Simulation summary

## Ti12In2GaSn in P-6m2
LDA (VWN) results
electronic density of states near the Fermi level (within about 0.4 eV): 1.170 states/eV per atom

## ordered Mg0.5Cd0.5Se in R3m, no. 160
GGA-PBE results
remark: doubtful
static dielectric constant ε_0: 9.1

## Sr2BiAsO6 in I4/m, -1.5% biaxial strain in the (001) plane
GGA-PBE results
cell volume per atom: 13.8 Å³/atom

## SnHfSiO6 in P2221, P2221 order with 100% unlike pairs
r2SCAN meta-GGA results
remark: doubtful: it includes the strain energy of another functional's geometry
formation energy per atom: -2.65 eV atom⁻¹

## In4S5Se in C2, -0.5% uniaxial strain along [100]
PET-OMAD-S (machine-learned potential) results
cell volume per atom: 22.5 Å³/atom

## half-Heusler BiLuPt
DFT-LDA results
cell parameter a: 6.514 Å
density ρ: 13.92 g/cm^3
average nearest-neighbor distance ⟨d_NN⟩: 2.821 Å
experiment: a = 6.586 Å (295 K, powder X-ray diffraction refinement)

## LuTaO4 (lutetium tantalum oxide) in P2_1, no. 4
SCAN results
formation energy per atom: -3.48 eV atom⁻¹

## intermetallic MnSn2 in I4/mcm, no. 140
r2SCAN meta-GGA results
remark: doubtful
formation energy per atom: 0.02 eV atom⁻¹
experiment: formation enthalpy -27.4 kJ/mol (tetragonal, 298 K)